PBEsol run on Ba3Sr3As2PBr3 (Cm), +1.2% biaxial strain in the (010) plane finished: lowest optical phonon at the zone centre (negative if imaginary) = 56.30 cm⁻¹
PET-OMat-S (machine-learned potential) run on Sr4ZnAu (P4/mmm) finished: lowest optical phonon at the zone centre (negative if imaginary) = 30.40 cm⁻¹
PET-OMAD-S (machine-learned potential) run on Sc2InGaN4 (R3m), +0.8% uniaxial strain along [0001] finished: volume = 11 Å³ per atom
PBEsol run on NiCu3In2 (P-3m1) finished: lowest optical phonon at the zone centre (negative if imaginary) = 77.09 cm⁻¹
rVV10 run on WMo3S8 (P-6m2) finished: hole mass (harmonic mean over directions) = 0.789 m_e, shear modulus (Hill average) = 36.53 GPa, Young's modulus (Hill average) = 90.60 GPa, elastic constant C11 = 211.2 GPa, elastic constant C12 = 54.56 GPa
r2SCAN run on In2Ga3P2Sb3 (R3m) (remark: doubtful) finished: lattice thermal conductivity along the c axis at 300 K = 6.822 W/(m K)
HSE06 run on Fr2MoOI5 (I4mm) (remark: not the ground state; without LO-TO splitting) finished: top optical phonon = 1027 cm⁻¹
PBEsol run on Li3TaSe2Te2 (Cmm2), +1.5% uniaxial strain along [010] finished: volume = 32 Å³ per atom
LDA run on Ba3SnTe4 (Pm-3m) finished: bulk modulus = 37 GPa
r2SCAN run on ScCuSn (P63mc) (remark: doubtful) finished: resistivity from phonons at 300 K (in the basal plane) = 16.92 μΩ cm, resistivity from phonons at 300 K (along c) = 48.25 μΩ cm, electron-phonon coupling constant λ = 0.066, electrons' mean free path at 300 K = 30.70 nm
r2SCAN run on In3Ga (Pm-3m) (remark: doubtful: the k-mesh, or the interpolation on it, may be too coarse) finished: density of states within about 0.2 eV of the Fermi level = 0.520 states/eV per atom, mean Fermi velocity = 11.59 10⁵ m/s
HSE12 run on TaZr3Ga2 (Fmm2) (remark: doubtful: the average over energy may be far from the value at the Fermi level itself, and can even change the other way) finished: density of states within about 0.2 eV of the Fermi level = 0.542 states/eV per atom
PBEsol run on Li4OBrI (I4mm) finished: hole mass (harmonic mean over directions) = 1.798 m_e, shear modulus (Hill average) = 19.54 GPa, Young's modulus (Hill average) = 47.83 GPa, elastic constant C11 = 69.96 GPa, elastic constant C12 = 18.65 GPa
PET-OMat-S+D3(BJ) (machine-learned potential) run on antiperovskite Ca3SnO (Pm-3m), +0.75% biaxial strain in the (110) plane finished: volume = 22 Å³ per atom [lab value: unstrained Ca3SnO (Pm-3m): volume 22.59 Å³/atom (diffraction)]
PBEsol run on Y2ZnSnN4 (Pm) finished: shear modulus (Hill average) = 29.74 GPa, Young's modulus (Hill average) = 80.89 GPa, Poisson's ratio (Hill average) = 0.360, longitudinal speed of sound in a polycrystal = 4.933 km/s, transverse speed of sound in a polycrystal = 2.309 km/s
r²SCAN+rVV10 run on wurtzite MgTe (P63mc) finished: volume = 33 Å³ per atom [lab value: volume 32.42 Å³/atom (diffraction)]